Q: What does SCAN give for ThCr2Si2-type Ni₂LaAs₂ (biaxially strained by -1.5% in the (001) plane)?
A: The calculated band-gap energy is 0.0 eV.

Task: estimate the PET-MAD-S 1.6+D3(BJ) (machine-learned potential) result for BeSe in P-3m1.
Answer: cell volume per atom 18 Å³/atom

Task: estimate the PET-OMat-S (machine-learned potential) result for rhombohedral AgBa₂N in R3m, rhombohedral (remark: without LO-TO splitting).
Answer: top zone-centre optical mode 316 cm-1

Q: What does LDA give for NiAs-type NiTe?
A: The cell volume per atom is 17 Å³/atom.
When it is measured, the volume is 18.15 Å³/atom (diffraction).

Task: estimate the LDA result for tetragonal GaAgW in P4/nmm, tetragonal.
Answer: calculated band-gap energy 0.0 eV

Q: What does M05 give for rhombohedral AsP₃ in R3, rhombohedral?
A: The calculated band-gap energy is 2.5 eV.

Task: estimate the HSE06 result for monoclinic GaAuSe₂ in C2, monoclinic (using the AuInSe₂ cell parameters).
Answer: calculated band-gap energy 1.2 eV

Task: estimate the PBEsol result for trigonal PbGe₅ in P3m1, trigonal.
Answer: elastic constant C33 100.3 GPa, elastic constant C44 27.25 GPa, Poisson's ratio from the Hill-averaged bulk and shear moduli 0.277, polycrystalline longitudinal elastic wave velocity v_l 3.902 km s⁻¹, transverse sound velocity v_t of the polycrystalline aggregate 2.166 km s⁻¹ and θ_D from elastic constants 243.5 K

Task: estimate the PBEsol+D3(BJ)+SOC result for orthorhombic ordered In₀.₅Al₀.₅P₀.₂₅As₀.₇₅ in Pmm2, orthorhombic.
Answer: enthalpy of formation -0.3 eV per atom

Task: estimate the PET-OMAD-S (machine-learned potential) result for cubic TlLi₃ in Fm3̄m, cubic (pressure: 1.5 GPa) (remark: without LO-TO splitting).
Answer: top zone-centre optical mode 365 cm-1

Q: What does r2SCAN0 give for rhombohedral ordered In₀.₂₅Al₀.₇₅P₀.₅As₀.₅ in R3m, rhombohedral (biaxially strained by +2% in the (0001) plane)?
A: The calculated E_g^dir is 3.265 eV, the strain energy is 9.919 meV/atom and the mean in-plane stress σ_∥ (positive = tensile) is 3.408 GPa.

Q: What does rev-vdW-DF2 give for 4H-SnS2 in P63mc?
A: The cell volume per atom is 23 Å³/atom.

Task: estimate the r2SCAN+D3(BJ)-ATM result for AgAlS2 in P-4m2 (at 0.5 GPa).
Answer: ε(0) 7

Q: What does MACE-MPA-0 (machine-learned potential) give for triclinic Ni₅Mo in P1̄, triclinic?
A: The Γ-point frequency of the computational cell's topmost phonon branch is 234.5 cm-1.

Q: What does PET-OMat-S (machine-learned potential) give for cubic ordered ZnTe₀.₂₅Se₀.₇₅ in Pm3̄m, cubic?
A: The lowest ω_opt(Γ) (< 0 if imaginary) is -71.59 cm-1.

Task: estimate the r2SCAN result for rhombohedral ordered In₀.₅Ga₀.₅As in R3m, rhombohedral (using the InGaP₂ cell parameters).
Answer: average distance from each atom to its closest neighbor 2.430 Å and mean bond length between the As site and its 4 nearest neighbours 2.464 Å

Q: What does PBEsol give for rhombohedral Zn₄Cd₃Se₇ in R3m, rhombohedral (biaxially strained by +1% in the (0001) plane) (remark: without LO-TO splitting)?
A: The top zone-centre optical mode is 234 cm-1.

Q: What does r2SCAN give for rhombohedral ordered TaGe₀.₇₅Sn₀.₂₅ in R3m, rhombohedral?
A: The enthalpy of formation is 0.2 eV per atom.

Task: estimate the rMS-RPBEl result for rhombohedral As₄Se₃ in R3̄m, rhombohedral (remark: doubtful: it includes the strain energy of another functional's geometry).
Answer: enthalpy of formation 0.0 eV per atom

Q: What does PBEsol give for trigonal AlGa₂BAs₄ in P3m1, trigonal (remark: without LO-TO splitting)?
A: The top zone-centre optical mode is 599 cm-1.

Q: What does vdW-DF2 give for hexagonal VHfN₂ in P6̄, hexagonal?
A: The cell volume per atom is 11 Å³/atom.

Q: What does PET-OMAD-S (machine-learned potential) give for rhombohedral VRbCl₆ in R3̄, rhombohedral?
A: The enthalpy of formation is -1.3 eV per atom.

Q: What does HSE06 give for orthorhombic RuV in Cmmm, orthorhombic?
A: The calculated band-gap energy is 0.0 eV.
Experimentally, RuV (CsCl type, Pm-3m) has a band gap of 0 eV (a metal, no gap).

Q: What does PBEsol give for tetragonal SrAgAs in P4/nmm, tetragonal?
A: The cell volume per atom is 24 Å³/atom.
In the lab, SrAgAs (P63/mmc) shows a volume of 24.55 Å³/atom (diffraction).

Q: What does PBEsol give for tetragonal TiGe in P4/mmm, tetragonal?
A: The cell volume per atom is 15 Å³/atom.

Q: What does OFR2 give for chalcopyrite CdGeP2 in I-42d?
A: The cell volume per atom is 22 Å³/atom.
In experiments on it, the volume is 22.15 Å³/atom (diffraction).

Q: What does PBEsol give for monoclinic Sn₄AuCuPd₄ in C2/m, monoclinic?
A: The enthalpy of formation is -0.4 eV per atom.

Q: What does LDA give for rhombohedral IrLa in R3̄m, rhombohedral (remark: doubtful: it includes the strain energy of another functional's geometry)?
A: The enthalpy of formation is -0.4 eV per atom.

Task: estimate the r2SCAN+D3(BJ) result for In2OTe2 in I41md (remark: doubtful).
Answer: directionally averaged hole effective mass (harmonic mean) 0.248 mₑ

Task: estimate the LC-ωPBE+SOC result for monoclinic CdPb₂S₂Se in Cm, monoclinic.
Answer: calculated E_g^dir 4.962 eV

Q: What does r2SCAN give for ScYN2 in Pmmm?
A: The directionally averaged hole effective mass (harmonic mean) is 0.367 mₑ, the isotropic shear modulus μ (Hill approximation) is 140.8 GPa, the VRH-averaged elastic modulus E is 337.7 GPa, the Poisson's ratio from the Hill-averaged bulk and shear moduli is 0.200 and the polycrystalline longitudinal elastic wave velocity v_l is 8.547 km s⁻¹.

Task: estimate the r2SCAN result for rhombohedral Ga₇P₅As₂ in R3m, rhombohedral (remark: doubtful).
Answer: electron effective mass m* 0.21 mₑ